Compound, Symmetry, Case, Method, Remark, Debye temperature from elastic wave velocities [K], experimental value
B2 ErZn, "Pm-3m, No. 221", -, GGA-PBEsol, not the ground state, 232.2, -
Ge5Si9, "Cm, No. 8", -, Tersoff (force field), -, 476.3, -
AgNaS, "Cmcm, No. 63", -, PET-OMAD-S (machine-learned potential), -, 221.9, -
AgSe2Tl, "I41/amd, No. 141", -, PET-OMat-S (machine-learned potential), -, 176.9, -
fcc Co, -, -, GGA-PBE, -, 503.8, Debye temperature 410 K (cubic)
HfMoN2, P-6m2, -, GGA-PBE, -, 590.9, -
BaO6PbZr2, "Cmmm, No. 65", -, MACE-MPA-0 (machine-learned potential), -, 452.8, -
Co3Fe, "Pm-3m, No. 221", -, r2SCAN meta-GGA, -, 421.4, -
AlGaNP, "Cm, No. 8", -, MACE-MPA-0 (machine-learned potential), -, 468.0, -
CuSn, "P63/mmc, No. 194", on the lattice of AuSn, GGA-PBEsol, -, 194.5, -
Mg3SSe2, "Imm2, No. 44", -, GGA-PBE, -, 280.8, -
ordered Ga0.5Al0.5Sb, "R3m, No. 160", -, GGA-PBE, -, 263.8, -
InP, P-6m2, -, GFN1-xTB (tight binding), -, 301.2, InP (F-43m): Debye temperature 321 K
AlGaIn3Sb5, "Cm, No. 8", -, PET-MAD-S 1.6+D3(BJ) (machine-learned potential), -, 215.7, -
TaAs2, I4/mmm, -, GGA-PBEsol, -, 373.7, -
O3SiZn, "C2/m, No. 12", -, GGA-PBE, -, 551.3, -
L21 Co2GaMn, -, -, GGA-PBEsol, -, 483.7, "Debye temperature 360 K (L21 full Heusler, single crystal, calorimetric, specific heat)"
Ga3AlSbAs3, Cm, -, GFN1-xTB (tight binding), -, 264.9, -
Ca3SeSi, "Imma, No. 74", -, GGA-PBEsol, -, 244.6, -
marcasite FeTe2, Pnnm, -, GGA-PBEsol, -, 374.4, -
ordered AlP0.5As0.5, "Cm, No. 8", -, GFN1-xTB (tight binding), -, 391.6, -
AsGa, "P63/mmc, No. 194", -, PET-OMAD-S (machine-learned potential), -, 170.9, "AsGa (zincblende, F-43m): Debye temperature 344 K (300 K)"
AlAs3BGa, "C2221, No. 20", -, MACE-MPA-0 (machine-learned potential), -, 347.2, -
Sc5GaN6, P-3m1, -, r2SCAN meta-GGA, -, 805.8, -